DFT results

Hf2O8TiV (space group P-42m, No. 111), on the lattice of Hf2ZrTiO8 / DFT-PBEsol / largest spin moment on one atom: 0.770 μB
GeRhSnTe6V, 2D form, +2.4% biaxial strain in its plane / DFT-HSE06 / largest spin moment on one atom: 2.019 μB
Co5O8Sb (space group R-3m, No. 166) / PBE+U / largest spin moment on one atom: 2.700 μB
alpha-ferrous sulfate, spins alternating (010) planes / revPBE / largest spin moment on one atom: 3.634 μB; vs experiment: FeSO4 (orthorhombic, Cmcm): ordered moment 4.1 μB (for Fe, 4.2 K)
CdFe4NiO8 (space group R3m, No. 160), on the lattice of MgNiFe4O8 / LAK / largest spin moment on one atom: 4.173 μB
Co3Mo2Si (space group P63/mmc, No. 194) / DFT-PBE / largest spin moment on one atom: 0.000 μB
HfNb2O8Ti (space group Cmm2, No. 35) / PW91 / largest spin moment on one atom: 0.379 μB
alpha-molybdenum trichloride, -1.2% biaxial strain in the (001) plane / rVV10 / largest spin moment on one atom: 1.222 μB / energy relative to the unstrained cell: 1.892 meV/atom / mean in-plane stress, positive in tension: -1.143 GPa
CaF6MnNa (space group C2/c, No. 15) / DFT-r2SCAN / largest spin moment on one atom: 3.740 μB
Mg2Ni9O13 (space group C2/m) / PBE+U / largest spin moment on one atom: 1.700 μB
InNi2O6Sb (space group R3, No. 146), -1% biaxial strain in the (0001) plane / DFT-PBEsol / largest spin moment on one atom: 1.371 μB / energy relative to the unstrained cell: 2.087 meV/atom / mean in-plane stress, positive in tension: -2.869 GPa; vs experiment: unstrained InNi2O6Sb (trigonal corundum-related Ni3TeO6 type, R3): ordered moment 1.89 μB (for Ni, 1.7 K, neutron powder diffraction)
CoF9RbZn3 (space group P1, No. 1) / PBE+U / largest spin moment on one atom: 2.800 μB
F4O2V3 (space group Pmn21, No. 31), on the lattice of Mn3O2F4 / RPBE / largest spin moment on one atom: 2.255 μB
manganese sulfide (space group Cmc21, No. 36), +1% uniaxial strain along [001] / r²SCAN+rVV10 / largest spin moment on one atom: 4.162 μB; vs experiment: unstrained MnS (α, Fm-3m): ordered moment 5 μB (for Mn, low temperature, neutron diffraction)
Li4FeF7 (space group F-43m) / PBE+U / largest spin moment on one atom: 4.450 μB
MoSe6Zr2 (space group C2/m, No. 12) / HSEsol (remark: not the ground state) / largest spin moment on one atom: 1.547 μB